First-principles data

compound & symmetry & method & result & experiment \\
\hline
Na2Ca3(O2)4 & C2/c & DFT-HSE06 & calculated least direct gap 4.60 eV; density 2.98 g/cm³; energy above competing phases 61 meV/atom & - \\
FeSe2 & Pbca & DFT-HSE06 & calculated least direct gap 2.09 eV & - \\
CsThAgPo3 & Cmmm & DFT-HSE06 & calculated least direct gap 1.48 eV; calculated band gap with spin-orbit coupling 0.89 eV & - \\
CaMg2AlN3 & P63mc & DFT-HSE06 & calculated least direct gap 2.80 eV & CaMg2AlN3 (hexagonal layered, split Al site, P63/mmc): band gap 3.54 eV (powder, 300 K, diffuse reflection spectroscopy) \\